Compound	Symmetry	System	Functional	Remark	Result	lab value
tetragonal TiNi₂Si₃	I4/mmm	-	MS1	-	density of electronic states g(E) within roughly 0.4 eV on either side of the Fermi level 0.430 states/eV per atom	-
cubic MoMnAs	P4̄3m	-0.75% strain applied along the [110] axis	DFT-HSE06	-	calculated band gap 0.00 eV	-
triclinic C₁₄H₁₄N₄O₆	P1̄	P = 4.5 GPa	r2SCAN+D3(BJ)	-	volume per atom 7.5 Å^3/atom	C14H14N4O6 (P-1) at ambient pressure: volume = 8.87 Å³/atom (100 K, diffraction)
Pt3ZnPbSb	Amm2	-	vdW-DF2	-	density of electronic states g(E) within roughly 0.4 eV on either side of the Fermi level 0.375 states/eV per atom	-
monoclinic GaAl₃P₂Sb₂	Cm	ε_biax = +2% in the (001) plane	DD-r2SCANH	-	calculated minimum direct energy gap 1.063 eV	-
trigonal Cu₂GaScO₄	P3̄m1	-	SevenNet-l3i5 (machine-learned potential)	-	lowest q = 0 optical phonon frequency ν_opt (minus sign if imaginary) 53.07 1/cm	-
orthorhombic SrPbHf₂O₆	Imm2	-	OFR2	-	median optical excitation energy 6.848 eV	-
L12 TiPd₃	-	-	EAM (force field)	-	volume per atom 15.7 Å^3/atom	volume = 13.94 Å³/atom (diffraction)
tetragonal Cu₃VSe₂Te₂	I4̄m2	-	DFT-HSE06	-	enthalpy of formation -0.49 eV atom⁻¹	-
triclinic Pt₂S₃Te	P1̄	-	PET-OMAD-S (machine-learned potential)	doubtful: it includes the strain energy of another functional's geometry	relative energy E_rel (reference: Pm ordering) 4.492 meV per atom	-
tetragonal GeSnSTe	P4/mmm	P = 6 GPa	DFT-PBEsol	-	volume per atom 23.2 Å^3/atom	-
rhombohedral CdZn₃GeO₆	R3m	-	evGW0@r2SCAN	-	calculated minimum direct energy gap 1.299 eV	-
rock-salt ZnS	Fm-3m	-	DFT-HSE06	-	calculated band gap 0.71 eV	ZnS (zinc blende, F-43m): band gap = 3.7 eV
corundum-type In2O3	R-3c	-4.5% uniaxial strain along [1-100], other dimensions held	DFT-HSE06	-	mean nearest-neighbor separation 2.086 Å; d_min(In–first shell) 2.085 Å; largest In–ligand distance in the first coordination shell 2.241 Å	-
Ni3Co4Al	P4/mmm	-	MS0	-	density of electronic states g(E) within roughly 0.2 eV on either side of the Fermi level 0.466 states/eV per atom; spin polarization near the Fermi level -42.82 %; max. atomic spin moment ms 1.847 μB	-
thortveitite-type Mg₂As₂O₇	-	uniaxially strained by +2% along [010], zero transverse strain	HSE06+BSE	-	binding energy Eb of the lowest-energy direct exciton 0.764 eV; first bright exciton energy EX 4.503 eV; threshold energy for strong absorption (10 per micrometer) 4.381 eV; reflectance at 589 nm 8.672 %; refractive index at a wavelength of 589 nm 1.835	-